First-principles data

cubic Co2P (Fm-3m), under biaxial strain of +2.25% in the (001) plane by PET-OMat-S (machine-learned potential) (remark: without LO-TO splitting) → maximum zone-center phonon frequency (no LO-TO splitting) 372 cm⁻¹
hexagonal In2GaAlO6 (P-6m2) by SevenNet-l3i5 (machine-learned potential) (remark: without LO-TO splitting) → maximum zone-center phonon frequency (no LO-TO splitting) 678 cm⁻¹
tetragonal WO3 (P4/nmm), under biaxial strain of -3% in the (110) plane by MACE-MPA-0 (machine-learned potential) (remark: doubtful: the result may have an error that comes from the set-up or the analysis; without LO-TO splitting) → maximum zone-center phonon frequency (no LO-TO splitting) 737 cm⁻¹
monoclinic Hf2Ti2VN5 (C2/m) by MACE-MPA-0 (machine-learned potential) (remark: without LO-TO splitting) → maximum zone-center phonon frequency (no LO-TO splitting) 594 cm⁻¹
Cd2HgSTe2 (P3m1) by Stillinger-Weber (force field) (remark: without LO-TO splitting) → maximum zone-center phonon frequency (no LO-TO splitting) 337 cm⁻¹
cubic VFeSb (F-43m), using the NbFeSb cell parameters by PET-OMat-S (machine-learned potential) (remark: without LO-TO splitting) → maximum zone-center phonon frequency (no LO-TO splitting) 231 cm⁻¹
tetragonal ScTaN2F2 (P-4m2), using the YTaN2F2 cell parameters by SevenNet-0 (machine-learned potential) (remark: without LO-TO splitting) → maximum zone-center phonon frequency (no LO-TO splitting) 585 cm⁻¹
Al4TeSe2S (P3m1) by PET-MAD-S 1.6+D3(BJ) (machine-learned potential) (remark: without LO-TO splitting) → maximum zone-center phonon frequency (no LO-TO splitting) 452 cm⁻¹
tetragonal Al2PSb (P-4m2) by DFT (PBEsol) (remark: without LO-TO splitting) → maximum zone-center phonon frequency (no LO-TO splitting) 384 cm⁻¹
hexagonal InSn (P63/mmc), ε_biax = +1% in the (11-20) plane, all other strains zero by MACE-MPA-0 (machine-learned potential) (remark: without LO-TO splitting) → maximum zone-center phonon frequency (no LO-TO splitting) 112 cm⁻¹
zinc-blende GaP by MS2 (remark: without LO-TO splitting) → maximum zone-center phonon frequency (no LO-TO splitting) 374 cm⁻¹; vs experiment: highest zone-centre phonon = 367 cm⁻¹ (zinc blende, Raman spectroscopy)
tetragonal ScAgTi2O6 (I-42m) by PET-OMat-S (machine-learned potential) (remark: without LO-TO splitting) → maximum zone-center phonon frequency (no LO-TO splitting) 777 cm⁻¹
monoclinic Fe2MnNi (P2/m) by SevenNet-l3i5 (machine-learned potential) (remark: without LO-TO splitting) → maximum zone-center phonon frequency (no LO-TO splitting) 336 cm⁻¹
zinc-blende GaN (F-43m), -2.4% biaxial strain in the (110) plane by Tersoff (force field) (remark: without LO-TO splitting) → maximum zone-center phonon frequency (no LO-TO splitting) 826 cm⁻¹; vs experiment: unstrained GaN (F-43m): highest zone-centre phonon = 552 cm⁻¹
tetragonal NaLaPb2O6 (I-42m) by MACE-MPA-0 (machine-learned potential) (remark: without LO-TO splitting) → maximum zone-center phonon frequency (no LO-TO splitting) 635 cm⁻¹
orthorhombic CoNi2Pd (Cmmm) by EAM (force field) (remark: without LO-TO splitting) → maximum zone-center phonon frequency (no LO-TO splitting) 291 cm⁻¹